{"formula": "HfTi2C2N", "sg": "I4mm", "xc": "MS-PBEl", "calculated band gap Eg [eV]": 0.00}
{"formula": "D019 Ti3Sn", "sg": "P63/mmc", "case": "Pt substituting for Sn, 8.33% Pt", "xc": "DFT (r2SCAN)", "unit-cell parameter a [Å]": 5.862, "unit-cell parameter c [Å]": 4.755, "⟨dNN⟩ (dopant site, 12-fold coordination) [Å]": 2.883, "atomic volume change ΔΩ/Ω0 [%]": -0.782}
{"formula": "Ga₃Pd₂RhMg₃", "sg": "P-62m", "case": "calcium at the magnesium position, 1 out of 9", "xc": "r2SCAN+SOC", "density of states within about 0.4 eV of the Fermi energy [states/eV per atom]": 0.344}
{"formula": "WTa₃O₆", "sg": "R3", "case": "molybdenum at the tantalum position (site 3 of 3), 1 out of 12", "xc": "PET-OMAD-S (machine-learned potential)", "substitutional energy [eV]": 0.67}
{"formula": "In₄AuTi₅ (101)", "sg": "P4/mmm", "case": "thickness t = 11.7 Å", "xc": "PET-MAD-S 1.6 (machine-learned potential)", "γ_surf [J m⁻²]": 1.62}
{"formula": "A15 IrNb₃", "case": "strontium at the niobium position, 1 out of 24", "xc": "DFT (PBEsol)", "density of states within about 0.4 eV of the Fermi energy [states/eV per atom]": 0.760}
{"formula": "MnNaRb₂F₆", "sg": "I4/mmm", "xc": "hybrid DFT (HSE06)", "remark": "doubtful", "calculated largest Eg near the Fermi energy [eV]": 3.561}
{"formula": "TiZnLa₂O₆", "sg": "P2₁/c", "xc": "DFT (PBEsol)", "volume per atom [A^3/atom]": 12.2, "experimental value": "volume = 12.33 Å³/atom (diffraction)"}
{"formula": "HfTi2O", "sg": "Cmmm", "case": "(100) surface, 11.4 Å film", "xc": "DFT (PBEsol)", "density of states within about 0.2 eV of the Fermi energy [states/eV per atom]": 0.862}
{"formula": "VScB₄", "sg": "P6/mmm", "xc": "HSE12", "density of states within about 0.2 eV of the Fermi energy [states/eV per atom]": 0.167}
{"formula": "Ag₂NiCo₅", "sg": "Cm", "xc": "AM05", "density of states within about 0.4 eV of the Fermi energy [states/eV per atom]": 1.071, "near-EF spin polarization [%]": -66.02, "maximum local spin moment [μB]": 1.620}
{"formula": "B₅PAs₃Sb", "sg": "R3m", "case": "neutral lithium interstitial, calculated in a cell of 40 atoms", "xc": "DFT (PBEsol)", "calculated largest Eg near the Fermi energy [eV]": 0.566, "calculated energy gap between occupied and unoccupied states [eV]": 0.000}